Within vdW-DF-cx, a two-dimensional structure of ordered GaTe0.5Se0.5 (remark: doubtful) is found to have an electron affinity of 4.09 eV.
Within LDA (VWN), SnO2 (tin dioxide) (P63mc) ((0001) in-plane biaxial strain of +3%) is found to have a theoretical band gap of 0.81 eV. When unstrained SnO2 (rutile, P42/mnm) is measured, the band gap is 3.5 eV.
rutile germanium dioxide was studied in PBE0@PBE, where its theoretical smallest direct gap equals 4.179 eV. When it is measured, the band gap is 4.68 eV (rutile, 10 K, optical absorption).
Within PET-OMat-S (machine-learned potential), NaAgClBr (R3m) is found to have a bulk modulus of 27 GPa.
Within DFT-PBE, Zn2Sc2O5 (P63/mmc) is found to have a lattice constant a of 3.370 Å, a lattice constant c of 23.13 Å, a density of 4.391 g/cm³, a mean distance to the nearest neighbour of 2.014 Å, a shortest distance from Zn to its first shell of neighbours of 1.989 Å and a longest distance from Zn to its first shell of neighbours of 2.049 Å.
Within HSE06@PBE, a two-dimensional structure of WS2 (tungsten disulfide) (in-plane uniaxial ε = +1.6%, ⊥ shortest lattice translation) is found to have a theoretical smallest direct gap of 2.237 eV.
SnWS2Se2 (P3m1) was studied in r2SCAN+rVV10, where its density of states within about 0.2 eV of the Fermi level equals 0.204 states/eV per atom, its shear modulus (Hill average) equals 26.84 GPa, its Young's modulus (Hill average) equals 66.42 GPa, its elastic constant C11 equals 150.6 GPa, its elastic constant C12 equals 36.76 GPa and its elastic constant C13 equals 13.97 GPa.
Within PW91, ordered SnS1.75Se0.25 (R3m) ((0001) in-plane biaxial strain of +3.6%) is found to have a theoretical smallest direct gap of 0.735 eV.
Within DFT (r2SCAN), defect chalcopyrite zinc aluminum selenide (under uniaxial strain of -3% in the [001] direction, other dimensions fixed) (remark: without LO-TO splitting) is found to have a highest zone-center phonon frequency of 382 cm-1.
Sn4PbGeSe6 (C2/m) was studied in PET-OMAD-S (machine-learned potential) (remark: without LO-TO splitting), where its highest zone-center phonon frequency equals 159 cm-1.
Within DFT-PBEsol, In3AuSn (Cm) ((001) in-plane biaxial strain of +1.2%) is found to have a volume of 24.3 Å³/atom.
Hg5S2Se2Te (R3m) was studied in Stillinger-Weber (force field), where its shear modulus (Hill average) equals 18.13 GPa, its Young's modulus (Hill average) equals 48.91 GPa, its elastic constant C11 equals 76.85 GPa, its elastic constant C12 equals 42.47 GPa, its elastic constant C13 equals 40.05 GPa and its elastic constant C33 equals 86.73 GPa.
MoCoNiSi6 (I4mm) (at 6 GPa) was studied in revTPSS, where its density of states within about 0.2 eV of the Fermi level equals 0.280 states/eV per atom.
Within rVV10, SnGeS2 (Pm) is found to have a hole mass (harmonic mean over directions) of 0.529 m_e.
Within DFT-PBE, HfSiO4 (I41md) is found to have a hole mass (harmonic mean over directions) of 1.804 m_e.
Ta2W3Ge5Si5 (Cm) was studied in DFT (LDA), where its density of states within about 0.4 eV of the Fermi level equals 0.250 states/eV per atom.